DFT results

Within LDA, Mg2Cd3Se2Te3 (Imm2) is found to have a mh* (harmonic average over directions) of 0.235 m_0. zinc-blende BP (F-43m) was studied in PET-OMAD-S (machine-learned potential), where its enthalpy of formation equals -0.4 eV per atom. Experiment gives it a formation enthalpy of -115 kJ/mol, or -0.598 eV per atom (give or take 0.024, from β-rhombohedral boron and white phosphorus, at 298 K, by fluorine combustion calorimetry). Cu2GeS3 (Imm2) was studied in CHGNet 0.3.0 (machine-learned potential), where its average volume per atom equals 19 A^3/atom. TiOsGa2 (F-43m) was studied in SevenNet-l3i5 (machine-learned potential) (remark: without LO-TO splitting), where its maximum zone-center phonon frequency (no LO-TO splitting) equals 228 1/cm.